WC gives RuFe2ZnC (P4/mmm) (+3.6% uniaxial strain along [001]) a magnetic moment of 0.8 μB/atom. HSE06+BSE predicts that rhombohedral SrNiH$_{6}$ (#166) has a median energy of optical transitions of 4.629 eV. SevenNet-0 (machine-learned potential) gives Mn3Si (Pm-3n) (at 6 GPa) a cell volume per atom of 11 Å3/atom. In experiments on Mn3Si (Fm-3m) at ambient pressure, the volume is 11.71 Å³/atom (diffraction). LDA predicts that tetragonal Ba$_{2}$Ga$_{7}$Sn (#115) (remark: doubtful: it includes the strain energy of another functional's geometry) has a formation energy from the elements of -0.5 eV/atom. PET-MAD-S 1.6 (machine-learned potential) gives cubic Y$_{2}$AuMg (#225) a cell volume per atom of 24 Å3/atom. PBEsol gives willemite-II silicon nitride (#220) (biaxial ε$_{∥}$ = +1.5%, (001) plane) a frequency of the lowest Γ-point optical mode (negative values denote imaginary frequencies) of 268.0 1/cm, a mean electronic dielectric constant ε$_{∞}$ of 4.769, a directionally averaged long-wavelength refractive index of 2.184 and an extraordinary minus ordinary refractive index of -0.012. As measured, unstrained Si3N4 (amorphous) has an electronic permittivity of 4.2. As measured, unstrained Si3N4 (phase not stated) has a refractive index of 2.03 (at 589 nm). DD-RSH-CAM predicts that Al2SSeTe (Cm) (on the lattice of Ga2SSeTe) has a theoretical minimum direct band gap of 2.510 eV. HSE06 gives SnTe (I4/mmm) a mean density of states in a window of roughly ±0.2 eV centred on E$_{F}$ of 0.095 states/eV per atom. MACE-MPA-0 (machine-learned potential) gives YAu2Cu3O6 (C2/m) a formation energy from the elements of -1.0 eV/atom. MACE-MPA-0+D3(BJ) (machine-learned potential) gives tetragonal C$_{2}$CdN$_{2}$ (#136) a cell volume per atom of 19 Å3/atom. PBEsol gives monoclinic Ru$_{3}$Cu$_{2}$Co$_{2}$ (#12) an a-axis length of 11.02 angstrom, a lattice constant b of 2.588 angstrom, a lattice parameter c of 6.370 angstrom, a density ρ of 10.76 g/cm3, a ⟨d$_{NN}$⟩ of 2.503 angstrom and a β (conventional cell) of 111.3 °. r2SCAN gives Ti2CN (C2/m) (-3% uniaxial strain along [100]) an a-axis length of 9.744 angstrom, a lattice constant b of 3.049 angstrom, a lattice parameter c of 5.279 angstrom, a density ρ of 5.232 g/cm3, a ⟨d$_{NN}$⟩ of 2.116 angstrom and a shortest bond length from C to its first coordination sphere of 2.113 angstrom.